CdMnS$_2$ [C2/m], (001)-plane biaxial strain: +1%; DFT-LDA; calculated band gap E$_g$: 0.59 eV; vs measured: unstrained Mn0.5Cd0.5S (alloy): optical gap 2.24 eV (powder, direct-gap plot, (αhν)^2, diffuse reflectance Tauc plot)
MgCdZn2O4 [P3m1]; HSE06@PBE; calculated band gap E$_g$: 1.93 eV
hexagonal lanthanum oxysulphide [P$\bar{3}$m1], strained +2.25% in shear between [11$\bar{2}$0] and [1$\bar{1}$00]; HSE06@PBE; calculated band gap E$_g$: 4.44 eV
In$_8$P$_7$As [R3], uniaxial strain ε = -3.6% along [0001]; PBE0@PBE (remark: doubtful: the step to a band edge, which was taken from another method's bands, may not hold here); calculated band gap E$_g$: 0.43 eV
NbSi$_3$C$_2$Ge$_2$ [P3m1]; r²SCAN+rVV10; calculated band gap E$_g$: 0.00 eV
2H-tungsten(IV) telluride; r²SCAN+rVV10; calculated band gap E$_g$: 0.88 eV; vs measured: WTe2 (1T', 6-layer polytype): band gap 0.06 eV (quantum spin Hall monolayer on bilayer graphene/6H-SiC, scanning tunneling spectroscopy)
TaReSe4 [P-6m2], on the lattice of TiReSe4; GGA-PBE; calculated band gap E$_g$: 0.00 eV
SnGe$_3$SeTe$_3$ [Cm], (001)-plane biaxial strain: +2%; B3PW91; calculated band gap E$_g$: 1.23 eV
Ir$_3$Ni$_3$Cd$_8$ [C2/m], (010) biaxial strain, ε$_∥$ = +2.4%, ε$_⊥$ = 0; GGA-PBE; calculated band gap E$_g$: 0.00 eV
Au2In2SnSb [P-4m2]; RPBE; calculated band gap E$_g$: 0.00 eV
hexagonal diamond elemental silicon [P6$_3$/mmc], uniaxial strain ε = +1.6% along [0001]; HSE; calculated band gap E$_g$: 1.08 eV; vs measured: unstrained Si (4H, P63/mmc): optical gap 1.2 eV (single crystal)
Nb$_2$WTiO$_8$ [Pm]; HSE; calculated band gap E$_g$: 0.00 eV
barium metatitanate (BaTiO$_3$) [Pm], (001)-plane biaxial strain: +1.5%; GW (G0W0 from PBE); calculated band gap E$_g$: 3.17 eV; vs measured: BaTiO3 (P4mm): band gap 3.3 eV (n-type)
zirconium(IV) selenide (ZrSe$_2$) [P6$_3$/mmc]; GFN1-xTB (tight binding) (remark: doubtful: it relaxed to a cell whose proportions differ from the given one's by over 8%); calculated band gap E$_g$: 0.00 eV; vs measured: ZrSe2 (phase not stated): band gap 1.2 eV (single crystal, 298 K, indirect, E perpendicular to c, optical transmission)
Ge$_4$SSe$_2$Te [Pm], (001)-plane biaxial strain: -1%; r²SCAN; calculated band gap E$_g$: 0.54 eV
TaNbAsP [Imm2], uniaxial strain ε = +3% along [100]; LAK; calculated band gap E$_g$: 0.00 eV
WTiO$_4$ [Cmmm], uniaxial strain ε = +1.5% along [001]; GGA-PBE; calculated band gap E$_g$: 0.00 eV
CsPbI3 [P4/mbm], -3% biaxial strain in the (001) plane; r²SCAN; calculated band gap E$_g$: 1.44 eV
aluminium nitride (AlN), (0001)-plane biaxial strain: +0.75%; GGA-PBE; calculated band gap E$_g$: 3.91 eV; vs measured: unstrained AlN (2H, P63mc): band gap 6.2 eV (direct)
WO3 [Pm-3m]; PBE0@PBE; calculated band gap E$_g$: 2.77 eV; vs measured: WO3 (P21/c): band gap 2.68 eV (bulk)
NiPb3P4 [I-42m]; r²SCAN; calculated band gap E$_g$: 0.00 eV
Si2C3 [R-3m]; rev-vdW-DF2; calculated band gap E$_g$: 0.00 eV
ZrMoCo$_4$ [F$\bar{4}$3m]; GGA-PBEsol; calculated band gap E$_g$: 0.00 eV
InAlPSb [R3m], uniaxial strain ε = +2% along [11$\bar{2}$0]; r²SCAN; calculated band gap E$_g$: 0.41 eV
InGaO$_3$ [R$\bar{3}$]; r²SCAN; calculated band gap E$_g$: 2.43 eV; vs measured: InGaO3 (β-Ga2O3 type, C2/m): band gap 3.3 eV (approximate)
Sc$_2$InGaO$_6$ [P$\bar{3}$m1], (0001)-plane biaxial strain: -1%; DFT-LDA; calculated band gap E$_g$: 2.49 eV
WMo$_3$N$_4$ [Cmce]; GGA-PBEsol; calculated band gap E$_g$: 0.00 eV
PbSi$_7$C$_8$ [P3m1]; PW91; calculated band gap E$_g$: 0.23 eV
Pb2SnI6 [P3m1], +4.5% biaxial strain in the (0001) plane, other dimensions held; MS2; calculated band gap E$_g$: 2.04 eV
titanium monosulphide (TiS) [R$\bar{3}$m]; BLYP; calculated band gap E$_g$: 0.00 eV
ZnCdSe$_2$ [P3m1], (0001) biaxial strain, ε$_∥$ = +3.6%, ε$_⊥$ = 0; GGA-PBE; calculated band gap E$_g$: 0.56 eV; vs measured: unstrained ZnCdSe2 (alloy, F-43m): band gap 2.1 eV (experimental value quoted from Adachi's 2009 compilation)
TlKMnF$_4$ [I4mm]; HSE; calculated band gap E$_g$: 3.29 eV